With vdW-DF2, we obtain for orthorhombic Sr$_2$Au$_2$Bi in Cmmm, orthorhombic a N(E) within ~0.2 eV of E$_F$ of 0.283 states/eV per atom.
With HSE06 hybrid DFT, we obtain for hexagonal Gd$_6$CoTe$_2$ in P-62m, hexagonal (remark: doubtful) a maximum local spin moment of 7.202 Bohr magnetons.
With HSE06 hybrid DFT, we obtain for cubic BaSrScHfO$_6$ in F-43m, cubic a ΔH$_f$ of -3.08 eV/atom.
Calculations on Ba2TiSnO6 in P4/mmm with DFT (PBEsol) yield a calculated band gap E$_g$ of 1.87 eV.
With BEEF-vdW, we obtain for trigonal Ba$_6$NiAg in P-31c, trigonal a ΔH$_f$ of -0.09 eV/atom.
When HfTiO4 (columbite-type (alpha-PbO2), disordered cations, Pbcn) is measured, the bulk modulus is 147 GPa (ceramic, 300 K, high-pressure x-ray diffraction). With HSE06 hybrid DFT, we obtain for HfTiO4 in Pm a bulk modulus B of 230 GPa.
Calculations on HfZr2NbO8 in I4/mmm with mBEEF yield a N(E) within ~0.4 eV of E$_F$ of 0.401 states/eV per atom.
With r2SCAN meta-GGA, we obtain for monoclinic Mg$_2$Ta$_2$O$_7$ in C2/m, monoclinic an a-axis length of 6.553 angstrom, a lattice parameter b of 8.749 angstrom, a unit-cell parameter c of 5.295 angstrom, a mass density of 5.831 g/cm³, a mean nearest-neighbour distance of 1.894 angstrom and a lattice angle β of the conventional cell of 101.4 degrees.